Sc₃Fe₂₀B₆ (Fm3̄m) was studied in PBE, where its net magnetic moment μ equals 1.32 μB per atom.

Within PBEsol, Be₁₂V (I4/mmm) (biaxially strained by +1% in the (001) plane) is found to have a net magnetic moment μ of 0.03 μB per atom.

La₂CoO₄ (I4/mmm) was studied in TPSS, where its net magnetic moment μ equals 0.20 μB per atom.

Within PBE, La₅Cr₃P (P6₃/mcm) is found to have a net magnetic moment μ of 1.29 μB per atom.

Within r2SCAN+rVV10, CoFe (R3̄m) is found to have a net magnetic moment μ of 2.21 μB per atom. Experiment gives Fe0.5Co0.5 (Pm-3m) a saturation moment per atom of 2.42 μB (magnetization).

Within PBE, WCr₃O₈ (Cmmm) (biaxially strained by -0.8% in the (001) plane) is found to have a net magnetic moment μ of 0.66 μB per atom.

chromium vanadate (Cmmm) (-2% [001] uniaxial strain) was studied in PBEsol, where its net magnetic moment μ equals 0.50 μB per atom.

Ta₃Fe₃S₈ (R3̄m) was studied in PBE, where its net magnetic moment μ equals 0.57 μB per atom.

Within PW91, MnCo3PbGa3 (R3) (+2% biaxial strain in the (0001) plane, other dimensions held) is found to have a net magnetic moment μ of 0.63 μB per atom.

Within PBE, Sr2ZrRuO6 (I4/m) (-2% uniaxial strain along [001]) is found to have a net magnetic moment μ of 0.20 μB per atom.

Co₂AgPd (P2/m) (+1% [001] uniaxial strain) was studied in revPBE, where its net magnetic moment μ equals 0.95 μB per atom.

Within PBE+U, Ba₄La₂Ni₆O₁₃ (Fmmm) is found to have a net magnetic moment μ of 0.48 μB per atom.